Simulation summary

HSE06 gives AuMnS2 (space group R-3m) (on the lattice of AuCoS2) (remark: doubtful: the cells may be in different spin or electronic states, so their differences needn't come from the stated change; without LO-TO splitting) a highest-frequency Γ mode without LO–TO splitting of 523 1/cm.

HISS predicts that tetragonal La<sub>2</sub>InTe (space group No. 123) (remark: without LO-TO splitting) has a highest-frequency Γ mode without LO–TO splitting of 139 1/cm.

PBEsol gives triclinic Ge<sub>4</sub>RuP<sub>4</sub> (space group No. 1) ((001) plane strained biaxially by +3%, remaining dimensions unchanged) (remark: without LO-TO splitting) a highest-frequency Γ mode without LO–TO splitting of 386 1/cm.

PBEsol+D3(BJ) gives aluminum antimonide (AlSb) ([110] axis strained uniaxially by +2%) (remark: without LO-TO splitting) a highest-frequency Γ mode without LO–TO splitting of 329 1/cm. Measurements on unstrained AlSb (F-43m) find a highest zone-centre phonon of 319 cm⁻¹ (infrared reststrahlen reflectivity).